Calculated properties

compound & symmetry & theory & remark & result & measured \\
\hline
Ti3Ni5P4 & Pm, No. 6 & r2SCAN & metallic, and in good metals electrons carry most of the heat & bulk over shear modulus 2.28; longitudinal sound speed 7.00 km/s; transverse sound speed 3.68 km/s; mean sound speed 4.12 km/s; Debye temperature 536 K; minimum lattice thermal conductivity 1.5 W/(m K) & - \\
C9H13N3O & P-1, No. 2 & r2SCAN+rVV10 shifted to the HSE06 gap & - & refractive index at long wavelengths 1.73; electronic permittivity 2.99; refractive index at 589 nm 1.77; birefringence at long wavelengths 0.261; birefringence at 589 nm 0.298; Abbe number 24 & - \\
MoCr2Ge & Ama2, No. 40 & r2SCAN & - & bulk modulus 141 GPa & - \\
Sc5Sb3N & P63/mcm, No. 193 & r2SCAN & - & electrons per atom (filled shells, N 2p) 4.2; band centre from the Fermi level (filled shells, N 2p) -4.14 eV & - \\
HfCo4B & P6/mmm, No. 191 & r2SCAN & - & net moment 0.00 μB per atom & - \\
BaMg3Zn2 & P6/mmm, No. 191 & r2SCAN & - & energy of formation -0.14 eV per atom & - \\
(H3O)Sc(H5O2)F5·2H2O & Pc & r2SCAN+rVV10 & - & computed least direct gap 6.68 eV & - \\
CoNiZnAl & P4mm & r2SCAN & With all its spins parallel, the crystal lies 43 meV per spin above this order in r2SCAN, which is far less than in the model. So its spins don't follow the model, and none of these values can be relied on & mean spins with what they induce (Co) 0.60 μB & - \\
Rb2Pb3Br8 & C2/m, No. 12 & r2SCAN+rVV10 & - & mean Bader basin volume (Rb) 29.0 Å³; mean Bader basin volume (Pb) 25.5 Å³; mean Bader basin volume (Br) 43.1 Å³ & - \\
Cr2Ni6Rh & Fmmm, No. 69 & r2SCAN & - & electrons per atom (filled shells, Cr 3d) 5.1; band centre from the Fermi level (filled shells, Cr 3d) -2.37 eV; electrons per atom (filled shells, Ni 3d) 8.8; band centre from the Fermi level (filled shells, Ni 3d) -2.16 eV; electrons per atom (filled shells, Rh 4d) 8.3; band centre from the Fermi level (filled shells, Rh 4d) -3.35 eV & - \\
Sc4CBi2 & I4/mmm & r2SCAN & - & mean Bader basin volume (Sc) 12.3 Å³; mean Bader basin volume (C) 17.1 Å³; mean Bader basin volume (Bi) 43.4 Å³ & - \\
tetragonal Heusler Rh2MnSb & - & r2SCAN & - & energy of formation -0.50 eV per atom & - \\
Sr2Sn & Fm-3m, No. 225 & r2SCAN & - & volume 42.8 Å³ per atom & Sr2Sn (Pnma): volume = 37.95 Å³/atom (diffraction) \\
BaPt2ZnGa & I-4m2 & r2SCAN & - & mean Bader charge (Ba) 1.31 e; mean Bader charge (Pt) -1.14 e; mean Bader charge (Zn) 0.44 e; mean Bader charge (Ga) 0.53 e & - \\
ZrZnAl4 & Cmmm & r2SCAN & - & interband ε2 (3 eV) 21; interband ε2 (5 eV) 9.0 & - \\
ScMg3Pd3 & R3m, No. 160 & r2SCAN & - & reflectance (450 nm) 53 %; reflectance (550 nm) 65 %; reflectance (633 nm) 72 %; reflectance (650 nm) 73 % & - \\